Compound  Space group  System  Functional  Result  measured
Sc4PtNi2Ga  R-3m  -  DFT-r2SCAN  volume per atom 17 Å3/atom  -
VPt2S2Se4  P-3m1  spin-paired calculation  rev-vdW-DF2  theoretical band-gap energy 0.0 eV  -
AgHg2AlS4  I-42m  -  PET-OMat-S (machine-learned potential)  Hill-averaged shear modulus G_H 18.36 GPa; Young's modulus (Voigt–Reuss–Hill average) 49.60 GPa; second-order elastic constant C11 71.19 GPa; second-order elastic constant C12 48.79 GPa; second-order elastic constant C13 48.05 GPa; second-order elastic constant C33 67.40 GPa  -
Ti5Mo4Ru  P4/mmm  -  DFT-r2SCAN  volume per atom 15 Å3/atom  -
LaCrSi  P4/nmm  -  DFT-r2SCAN  magnetization M 0.9 μ_B/atom  -
U2SbN2  P-3m1  -  PBEsol+SOC  magnetization M 0.4 μ_B/atom  -
YTe  P63/mmc  -  PET-OMAD-S (machine-learned potential)  volume per atom 28 Å3/atom  YTe (Fm-3m): volume = 28.30 Å³/atom (diffraction)
AgAuGeO2  C2/c  -  WC  theoretical minimum direct band gap 1.006 eV  -
Sn4HgSe2Te3  R3m  -  PET-OMAD-S (machine-learned potential)  min. optical phonon freq. at Γ (imag. as negative) 32.01 cm⁻¹  -
HfSn3S6Se2  P3m1  (10-10) in-plane biaxial strain of +3%, no out-of-plane cell relaxation  HSE03  theoretical minimum direct band gap 1.567 eV  -
W3MoO12  I4mm  uniaxially strained by -1.2% along [100]  DFT-PBEsol  volume per atom 14 Å3/atom  -
AsFCl2  Cm  -  rev-vdW-DF2  formation energy per atom -1.3 eV atom⁻¹  -
Mo4AuGeC2  P-6m2  -  DFT-PBEsol  volume per atom 13 Å3/atom  -
Nb3VAs4Te4  C2  2 GPa  DFT-HSE06  theoretical band-gap energy 0.0 eV  -
Cs3K3H4F2  C2  -  DFT-HSE06  formation energy per atom -1.0 eV atom⁻¹  -
LaCdIn2Al4  P4/mmm  uniaxially strained by +3% along [110]  DFT-r2SCAN  a 4.831 angstrom; unit-cell edge length c 8.033 angstrom; density 5.222 g/cm³; average nearest-neighbor distance ⟨d_NN⟩ 2.833 angstrom; shortest La nearest-neighbour distance 3.593 angstrom; longest La bond length in the first coordination shell 4.017 angstrom  -
La3ScAl5Ga6  F222  -  DFT-PBEsol  average DOS within approximately ±0.4 eV of the Fermi level 0.473 states/eV per atom  -
MgZr3N  Pm-3m  -  vdW-DF-cx  bulk modulus K 134 GPa  -
Cd3BeS2Te2  Pm  +1.5% biaxial strain in the (001) plane, other dimensions held  DFT-PBEsol  effective mass of electrons 0.11 m₀  -
Y5CoLi4  P4/mmm  -  DFT-r2SCAN  volume per atom 25 Å3/atom  -
MnGe4Se5  Immm  -  DFT-PBEsol  volume per atom 21 Å3/atom  -
TiMo2TaS8  P-6m2  -  rev-vdW-DF2  theoretical band-gap energy 0.0 eV  -
Zr2Pt2Se5Te3  P3m1  under biaxial strain of +2.4% in the (0001) plane  r²SCAN+D3(BJ)  average DOS within approximately ±0.4 eV of the Fermi level 0.322 states/eV per atom; strain energy per atom 12.19 meV per atom; average in-plane stress (σ_xx + σ_yy)/2 (tensile > 0) 3.265 GPa  -
zircon-type YVO4  -  under biaxial strain of +1% in the (100) plane  DFT-r2SCAN  effective mass of electrons 1.20 m₀  -